Calculated properties

Formula & Space group & Case & Functional & Remark & Result & observed \\
\hline
trigonal SnPbCu$_{2}$S$_{5}$ & P3m1, #156 & at 1 gigapascals & rev-vdW-DF2 & - & D(E) averaged from about 0.2 eV below to about 0.2 eV above E$_{F}$ 0.680 states/eV per atom & - \\
tetragonal chromium monoboride & - & uniaxial [100] strain of -1.5% & rev-vdW-DF2 & - & D(E) averaged from about 0.2 eV below to about 0.2 eV above E$_{F}$ 0.514 states/eV per atom & - \\
orthorhombic Sn$_{8}$AgAu & C222, #21 & -0.75% equibiaxial strain in (001) & DFT-PBEsol & doubtful & D(E) averaged from about 0.2 eV below to about 0.2 eV above E$_{F}$ 0.448 states/eV per atom; elastic strain energy 0.713 meV per atom & - \\
monoclinic SnTaSe$_{4}$ & P2/m, #10 & - & DFT-PBE & - & D(E) averaged from about 0.2 eV below to about 0.2 eV above E$_{F}$ 0.415 states/eV per atom & - \\
gamma-nickel & - & uniaxial [110] strain of -2.25% & DFT-PBE & - & D(E) averaged from about 0.2 eV below to about 0.2 eV above E$_{F}$ 1.662 states/eV per atom; average Fermi velocity 2.872 10⁵ m/s; degree of spin polarisation around E$_{F}$ -79.51 %; highest spin moment of any atom 0.671 Bohr magnetons; elastic strain energy 5.662 meV per atom; uniaxial stress σ (positive in tension) -6.814 GPa & unstrained Ni (fcc, Fm-3m): ordered moment 0.6 μB (for Ni, 0 K, neutron diffraction) \\
trigonal TiVHfO$_{6}$ & P3m1, #156 & at 10 gigapascals & DFT (LDA) & - & D(E) averaged from about 0.2 eV below to about 0.2 eV above E$_{F}$ 0.287 states/eV per atom; degree of spin polarisation around E$_{F}$ 99.99 %; highest spin moment of any atom 0.980 Bohr magnetons & - \\
trigonal titanium(IV) sulfide (TiS$_{2}$) & P$\bar{3}$m1, #164 & +3% equibiaxial strain in (0001) & optB88-vdW & doubtful & D(E) averaged from about 0.2 eV below to about 0.2 eV above E$_{F}$ 0.119 states/eV per atom & - \\
cubic SnNi$_{2}$Ag & Fm$\bar{3}$m, #225 & - & LDA (VWN) & - & D(E) averaged from about 0.2 eV below to about 0.2 eV above E$_{F}$ 0.540 states/eV per atom; average Fermi velocity 6.428 10⁵ m/s & - \\
cubic CdInLi$_{2}$ & Fm$\bar{3}$m, #225 & - & DFT-r2SCAN & doubtful & D(E) averaged from about 0.2 eV below to about 0.2 eV above E$_{F}$ 0.270 states/eV per atom; average Fermi velocity 12.83 10⁵ m/s & - \\
RuNbO4 & Cmmm & - & DFT (LDA) & - & D(E) averaged from about 0.2 eV below to about 0.2 eV above E$_{F}$ 0.675 states/eV per atom; degree of spin polarisation around E$_{F}$ -35.81 %; highest spin moment of any atom 0.608 Bohr magnetons & - \\
trigonal NiIrCoSi$_{6}$ & P3m1, #156 & - & DFT-PBEsol & - & D(E) averaged from about 0.2 eV below to about 0.2 eV above E$_{F}$ 0.241 states/eV per atom & - \\
hexagonal Zn$_{2}$Th & P6/mmm, #191 & - & DFT-PBEsol & - & D(E) averaged from about 0.2 eV below to about 0.2 eV above E$_{F}$ 0.998 states/eV per atom; Hill shear modulus 39.81 GPa; polycrystalline Young's modulus (Hill) 103.4 GPa; elastic stiffness c11 165.4 GPa; elastic stiffness c12 51.21 GPa; elastic stiffness c13 69.56 GPa & - \\
double perovskite Ba2FeMoO6 & Fm-3m & - & DFT-PBE & - & D(E) averaged from about 0.2 eV below to about 0.2 eV above E$_{F}$ 0.204 states/eV per atom; degree of spin polarisation around E$_{F}$ -100 %; highest spin moment of any atom 3.676 Bohr magnetons & ordered moment 4.1 μB (for Fe, 10 K, neutron powder diffraction) \\
B2 ScAl & Pm-3m & - & DFT-PBEsol & - & D(E) averaged from about 0.2 eV below to about 0.2 eV above E$_{F}$ 0.399 states/eV per atom; average Fermi velocity 4.537 10⁵ m/s & - \\
cubic Cu$_{2}$Mg & Fd$\bar{3}$m, #227 & at 15 gigapascals & PBE+D3 & - & D(E) averaged from about 0.2 eV below to about 0.2 eV above E$_{F}$ 0.406 states/eV per atom & - \\
ReTe2 & P-3m1 & - & DFT-PBEsol & - & D(E) averaged from about 0.2 eV below to about 0.2 eV above E$_{F}$ 0.722 states/eV per atom; average Fermi velocity 3.235 10⁵ m/s; degree of spin polarisation around E$_{F}$ 53.70 %; highest spin moment of any atom 1.176 Bohr magnetons & - \\